DFT results

| Compound | Space group | Case | Theory | Remark | Result | measured |
|---|---|---|---|---|---|---|
| wolframite-type InVO4 | P2/c | +0.75% biaxial strain in the (100) plane | PET-OMat-S (machine-learned potential) | - | volume 12 Å³ per atom | unstrained InVO4 (Cmcm): volume = 13.53 Å³/atom (diffraction) |
| Nb₃WS₈ | C2/m | - | rVV10 | - | density of states within about 0.4 eV of the Fermi level 0.539 states/eV per atom | - |
| Cd₂P₂O₇ | C2/m | - | GGA-PBEsol | - | mean electron mass 0.40 electron masses | - |
| RbScO₂ | P6₃/mmc | - | GGA-PBEsol | without LO-TO splitting | top optical phonon 583 cm⁻¹ | - |
| HfTi2GeO8 | Pmmm | - | PET-MAD-S 1.6 (machine-learned potential) | - | volume 11 Å³ per atom | - |
| TaV₄CN₄ | P3m1 | - | SevenNet-0 (machine-learned potential) | - | shear modulus (Hill average) 99.98 GPa; Young's modulus (Hill average) 270.5 GPa; elastic constant C11 462.6 GPa; elastic constant C12 255.5 GPa; elastic constant C13 162.9 GPa; elastic constant C33 681.3 GPa | - |
| RuAl₅ | P3̄m1 | - | PET-OMat-S (machine-learned potential) | - | elastic constant C44 31.93 GPa; Poisson's ratio (Hill average) 0.332; longitudinal speed of sound in a polycrystal 5.979 km/s; transverse speed of sound in a polycrystal 3.002 km/s; elastic Debye temperature 399.7 K | - |
| ordered ZnS₀.₈Te₀.₂ | I4̄ | - | r²SCAN+D3(BJ)-ATM | - | mean electronic relative permittivity 5.983; long-wavelength refractive index (mean over directions) 2.446; birefringence (extraordinary less ordinary index) -0.006 | - |
| In₃Al₂PAs₄ | R3m | - | GGA-PBEsol | without LO-TO splitting | top optical phonon 362 cm⁻¹ | - |
| CaAl₂Te₄ | P4/nbm | under biaxial strain of +1% in the (001) plane | r²SCAN | - | theoretical smallest direct gap 1.773 eV | - |
| YPdP | P6₃/mmc | - | r²SCAN | - | volume 19 Å³ per atom | - |
| Ni₃Si | P6₃/mmc | - | r²SCAN | - | volume 10 Å³ per atom | - |
| full-Heusler Co₂FeSn | - | - | PBEsol+DMFT | - | largest lasting moment of a d shell in the paramagnet 2.642 μB; largest instantaneous moment of a d shell 2.810 μB | - |
| Rb2HfCl6 | R-3 | - | HSE | - | volume 31 Å³ per atom | - |
| PdTl2F6 | Fm-3m | -2.25% uniaxial strain along [110] | LDA | - | volume 15 Å³ per atom | - |
| SrCaSeTe | R3m | - | v2-sregTM | - | hole mass (harmonic mean over directions) 0.428 m_e | - |
| Ta₃Mo₅ | P4/mmm | - | r²SCAN | - | theoretical band gap 0.0 eV | - |
| CsLiS | P6₃/mmc | - | GGA-PBEsol | - | density 3.554 g/cm³; mean distance to the nearest neighbour 2.817 Å; lattice constant a 4.238 Å; lattice constant c 10.33 Å; mean distance from the Li site to its 3 nearest neighbours 2.447 Å | - |
| Ti₂Se | P6₃/mmc | constrained to the Ti₂S lattice | HSE | - | theoretical band gap 0.0 eV | - |
| SiGeS₂Se₂ | Imma | - | HSE06+D3(BJ) | - | hole mass (harmonic mean over directions) 0.879 m_e; shear modulus (Hill average) 11.26 GPa; Young's modulus (Hill average) 28.77 GPa; highest zone-centre vibration of the computed cell 560.9 cm⁻¹; energy of mixing from SiSSe and GeSSe in the Cmmm structure 0.599 meV/atom; Poisson's ratio (Hill average) 0.278 | - |
| Ta₄Si₂CN | P3̄m1 | - | HSE | doubtful: it includes the strain energy of another functional's geometry | energy of formation -0.6 eV per atom | - |
| Li₂SrI₄ | C2/m | constrained to the Li₂CaI₄ lattice | r²SCAN | without LO-TO splitting | top optical phonon 332 cm⁻¹ | - |
| BeCd₄SSe₄ | Imm2 | - | PET-OMAD-S (machine-learned potential) | - | shear modulus (Hill average) 18.67 GPa; Young's modulus (Hill average) 50.51 GPa; Poisson's ratio (Hill average) 0.352; longitudinal speed of sound in a polycrystal 3.901 km/s; transverse speed of sound in a polycrystal 1.862 km/s; elastic Debye temperature 213.6 K | - |
| Bi₃ScSe₃Te₃ | R3m | - | vdW-DF-cx | doubtful: it includes the strain energy of another functional's geometry | energy of formation -0.6 eV per atom | - |
| YAu₄Sn | P6/mmm | - | GGA-PBEsol | - | energy of formation -0.5 eV per atom | - |
| LuSc₂S₄ | C2/m | - | GGA-PBEsol | - | energy of formation -2.1 eV per atom | - |
| Lu₂S | P4/nmm | - | LDA (VWN) | - | density of states within about 0.2 eV of the Fermi level 0.616 states/eV per atom | - |
| VAl5 | P6322 | - | GGA-PBEsol | - | volume 15 Å³ per atom | - |
| ScInCO | R3̄m | - | MS0 | doubtful: it includes the strain energy of another functional's geometry | energy of formation -1.2 eV per atom | - |
| CuHf₂As₃ | P4̄m2 | - | r²SCAN | - | density of states within about 0.2 eV of the Fermi level 0.334 states/eV per atom | - |
| SrPb₃O₄ | I4mm | - | SCAN | doubtful: it includes the strain energy of another functional's geometry | energy of formation -1.6 eV per atom | - |
| magnetite (Fe₃O₄) | Fd3̄m | under 20 GPa pressure | CHGNet 0.3.0 (machine-learned potential) | - | volume 10 Å³ per atom | Fe3O4 (Fd-3m) at ambient pressure: volume = 10.60 Å³/atom (298 K, diffraction) |